Simulation summary

compound  symmetry  system  method  remark  result  observed
Rb2TlRhF6  Fm-3m  -  r2SCAN  -  calculated min. direct gap 2.611 eV  -
SnPtS2TeSe  C2/m  uniaxial ε_[010] = +2.4%, ε⊥ = 0  r2SCAN+D3(BJ)  -  calculated min. direct gap 0.832 eV  -
Ga2O3  R-3  -  rMS-RPBEl  doubtful: the cell isn't fully relaxed  calculated min. direct gap 2.966 eV  Ga2O3 (β, C2/m): smallest direct gap 4.9 eV (ARPES)
In2GaAlSb4  Pm  -  r2SCAN  -  calculated min. direct gap 0.178 eV  -
BN  F-43m  +0.5% biaxial strain in the (111) plane  HSE06  -  calculated min. direct gap 10.52 eV  BN (hexagonal (h-BN), P63/mmc): smallest direct gap 6.45 eV (film, doped, 300 K, photocurrent excitation spectroscopy)
In2GaAs2P  Cm  -  r2SCAN  -  calculated min. direct gap 0.573 eV  -
H  Pa-3  -  RS-DDH  -  calculated min. direct gap 15.45 eV  H2 (solid, P63/mmc): band gap 15.0 eV (solid molecular hydrogen)
BAl2N3  Cc  (100) biaxial strain, ε = -2%  PBE0-1/3  -  calculated min. direct gap 6.043 eV  -
Cs2AuAs  Cmcm  -  N12-SX  -  calculated min. direct gap 1.508 eV  -
rock-salt CaO  Fm-3m  at 12 GPa  CAM-B3LYP  -  calculated min. direct gap 8.967 eV  CaO (NaCl type, Fm-3m) at ambient pressure: smallest direct gap 6.88 eV (single crystal, 2 K, direct gap at X point)
BaCdPH  P6_3mc  -  rev-vdW-DF2  -  calculated min. direct gap 1.261 eV  -
In4Al2AsP5  P3m1  -  HSE12s  -  calculated min. direct gap 1.532 eV  -
MgZnSe2  Pmc2_1  -  MS0  -  calculated min. direct gap 2.534 eV  -
MoSiGe  P3212  -0.75% biaxial strain in the (0001) plane  HISS  -  calculated min. direct gap 1.203 eV; elastic strain energy 2.118 meV atom⁻¹; average in-plane normal stress (+ tensile, − compressive) -3.337 GPa  -
In2GaAlO6  P-6m2  (0001) biaxial strain, ε = +1.6%  HSE06  -  calculated min. direct gap 3.713 eV  -
CaH4O2BrCl  Cm  -  AM05  -  calculated min. direct gap 5.227 eV  -
WAlO4  C2/m  -  LDA  -  calculated min. direct gap 1.100 eV  -
HfSSe  P3m1  +2% biaxial strain in the (0001) plane  SOGGA11  -  calculated min. direct gap 1.478 eV  -
B2CSe  I-42d  -  HSE06  -  calculated min. direct gap 1.588 eV  -
Zn2STe  P3m1  -1.5% strain applied along the [0001] axis  sX-LDA  -  calculated min. direct gap 1.001 eV  -
KAg3Se2  P-3m1  -  PBEsol+SOC  -  calculated min. direct gap 1.749 eV  -
ZnAlGaSe3Te  P1  -  HSE06  -  calculated min. direct gap 2.572 eV  -
SnH  R-3m  -  MS0  doubtful: the gap is so narrow that the bands may be crossed or inverted  calculated min. direct gap 0.139 eV  -
Na2LiTaS4  P-42m  +1% uniaxial strain along [100]  HSE06  -  calculated min. direct gap 4.323 eV; elastic strain energy 0.281 meV atom⁻¹; uniaxial stress (+ tensile, − compressive) 0.245 GPa  -
Ta2O5  C2/m  at 3 GPa  r2SCAN  -  calculated min. direct gap 2.610 eV  Ta2O5 (Amm2) at ambient pressure: band gap 4.0 eV (powder, diffuse reflectance)
hexagonal delafossite ScCuO2  -  -2% strain applied along the [0001] axis  r2SCAN  -  calculated min. direct gap 2.608 eV  unstrained ScCuO2 (3-layer polytype, R-3m): optical gap 3.88 eV (powder, UV-vis absorption spectra)
As2S3  Pmn2_1  -  HSE06+D3(BJ)  -  calculated min. direct gap 2.991 eV  As2S3 (phase not stated): smallest direct gap 2.9 eV (single crystal, optical absorption and reflectivity)
NaBaLaI6  P3  -  HSE06  -  calculated min. direct gap 3.947 eV  -
CdPb4SSe4  I-4m2  same cell size and shape as CdHg4SSe4  HSE06  -  calculated min. direct gap 0.256 eV  -
SiO2  P21/c  +0.75% biaxial strain in the (100) plane  DD-r2SCANH  -  calculated min. direct gap 10.54 eV  unstrained SiO2 (P42/mnm): optical gap 8.75 eV (single crystal, 290 K, optical absorption threshold)
MgLa2HfO6  R-3  -  SOGGA11  -  calculated min. direct gap 4.757 eV  -
RbNa2CuO2  I4/mmm  same cell size and shape as CsNa2CuO2  HSE06  -  calculated min. direct gap 3.779 eV  -